DFT results

| compound | space group | case | theory | remark | result | measured |
|---|---|---|---|---|---|---|
| PbVS<sub>3</sub> | Cmc2<sub>1</sub> | collinear AFM, moments changing sign from one (001) plane to the next | DFT-LDA | - | largest spin moment on one atom 0.612 μB | - |
| Ba<sub>2</sub>CoUO<sub>6</sub> | Fm-3m | - | HSE06 hybrid DFT | - | largest spin moment on one atom 2.641 μB | - |
| BaLaNiSbO<sub>6</sub> | Cm | - | DFT (PBEsol) | - | largest spin moment on one atom 1.542 μB | - |
| CsMnBiCl<sub>6</sub> | P312 | - | r2SCAN0 | - | largest spin moment on one atom 4.595 μB | - |
| C<sub>10</sub>H<sub>22</sub>MnN<sub>4</sub>O<sub>16</sub>P<sub>4</sub> | P-1 | - | r2SCAN+rVV10+SOC | - | largest spin moment on one atom 4.583 μB; largest orbital moment on one atom, in size 0.001 μB | - |
| NiB<sub>2</sub>SiO<sub>6</sub> | R-3 | - | AM05 | - | largest spin moment on one atom 1.587 μB | - |
| CaTiF<sub>5</sub> | C2/c | - | PBEsol+SOC | - | largest spin moment on one atom 0.889 μB; largest orbital moment on one atom, in size 0.035 μB | - |
| LaFeSnN | P4/nmm | spins alternating (001) planes | HSE06 hybrid DFT | - | largest spin moment on one atom 2.952 μB | - |
| Co<sub>2</sub>CrGaO<sub>6</sub> | R3 | (0001) in-plane biaxial strain of -0.8% | vdW-DF-C09 | - | largest spin moment on one atom 2.422 μB | - |
| trirutile Ta<sub>2</sub>VO<sub>6</sub> | - | (001) in-plane biaxial strain of +1% | DFT (PBEsol) | not the ground state | largest spin moment on one atom 2.162 μB; energy relative to the unstrained cell 2.343 meV/atom; mean in-plane stress, positive in tension 3.594 GPa | - |
| Rb<sub>3</sub>MnO<sub>4</sub> | I-42m | under 1 GPa pressure | HSE06 hybrid DFT | - | largest spin moment on one atom 1.790 μB | - |
| PbMn<sub>2</sub>Cl<sub>6</sub> | P-31m | uniaxial strain ∥ [0001]: +2% | RS-DDH | - | largest spin moment on one atom 4.551 μB | - |
| MgV<sub>2</sub>O<sub>4</sub> | I4<sub>1</sub>/amd | under 2.5 GPa pressure | DFT (PBEsol) | - | largest spin moment on one atom 1.532 μB | MgV2O4 (I41/amd) at ambient pressure: ordered moment 0.7 μB (for V, neutron diffraction) |
| MnCoSn<sub>2</sub> | P6/mmm | 120° spin structure | r2SCAN meta-GGA | - | largest spin moment on one atom 3.311 μB | - |
| FeTiO3 | Pnma | on the lattice of CdTiO3 | r2SCAN meta-GGA | - | largest spin moment on one atom 3.679 μB | unstrained FeTiO3 (R-3): ordered moment 4 μB (for Fe, approximate, neutron diffraction) |
| Ba<sub>2</sub>UMnS<sub>6</sub> | Fm-3m | uniaxial strain ∥ [110]: +1.5% | HISS | - | largest spin moment on one atom 4.148 μB | - |
| rutile NiF<sub>2</sub> | P4<sub>2</sub>/mnm | - | LAK | - | largest spin moment on one atom 1.762 μB | ordered moment 1.99 μB (rutile, powder, for Ni, neutron diffraction) |
| BiTl<sub>2</sub>FeO<sub>6</sub> | P1 | 120-degree spiral spin configuration | AM05 | - | largest spin moment on one atom 3.619 μB; energy relative to the parallel start -54.25 meV per Fe atom | - |
| BaOsF<sub>6</sub> | R-3m | under 10 GPa pressure | HSE06 hybrid DFT | doubtful: the result may have an error that comes from the set-up or the analysis | largest spin moment on one atom 1.219 μB | - |
| PuGe<sub>3</sub> | Pm-3m | - | PBEsol+SOC | not the ground state | largest spin moment on one atom 4.062 μB; largest orbital moment on one atom, in size 1.937 μB | - |
| Cs<sub>2</sub>CrV<sub>2</sub>O<sub>8</sub> | Pba2 | - | r2SCAN meta-GGA | - | largest spin moment on one atom 1.940 μB | - |
| MnBiAsO5 | P-1 | - | SCAN+rVV10 | - | largest spin moment on one atom 4.538 μB | - |
| Mn<sub>5</sub>SeTe<sub>4</sub> | I-4m2 | in the Cd<sub>5</sub>SeTe<sub>4</sub> lattice | DFT-LDA | - | largest spin moment on one atom 4.892 μB | - |
| NaMnBi | P4/nmm | - | TPSSh | - | largest spin moment on one atom 4.222 μB | ordered moment 4.58 μB (PbFCl type, for Mn, extrapolated to 0 K) |
| NiCo<sub>2</sub>HfO<sub>6</sub> | R3 | - | PBEsol+U | doubtful: the run may have ended in a false, metastable or unconverged electronic or spin state | largest spin moment on one atom 2.471 μB | - |
| scheelite ErAsO<sub>4</sub> | - | - | r2SCANh | - | largest spin moment on one atom 2.978 μB | - |
| CsK2Cr3Te6 | C2/m | spins alternating (100) planes | optPBE-vdW | - | largest spin moment on one atom 3.015 μB | - |
| Mn<sub>2</sub>N | P-31m | parallel spin alignment | mBEEF | - | largest spin moment on one atom 2.439 μB | Mn2N (orthorhombic, Pbcn): ordered moment 1.6 μB (for Mn, 120 K) |
| CrIr5 | Cmmm | spins parallel | PBEsol+SOC | - | largest spin moment on one atom 1.186 μB; largest orbital moment on one atom, in size 0.064 μB | - |
| α-NiMoO<sub>4</sub> | C2/m | +2.4% biaxial strain in (001), no Poisson relaxation | r2SCAN+rVV10 | - | largest spin moment on one atom 1.677 μB; energy relative to the unstrained cell 12.74 meV/atom; mean in-plane stress, positive in tension 6.590 GPa | unstrained NiMoO4 (C2/m): ordered moment 1.45 μB (for Ni, 1.5 K, neutron powder diffraction) |
| Gd2Sn2O7 | C2/m | - | EV93 | - | largest spin moment on one atom 6.755 μB | Gd2Sn2O7 (pyrochlore, Fd-3m): ordered moment 6 μB (for Gd, 0.1 K, powder neutron diffraction) |
| YFe4Cu3O12 | Im-3 | spins tetrahedral | DFT-LDA | - | largest spin moment on one atom 1.357 μB; energy relative to the parallel start 36.16 meV per Fe atom | - |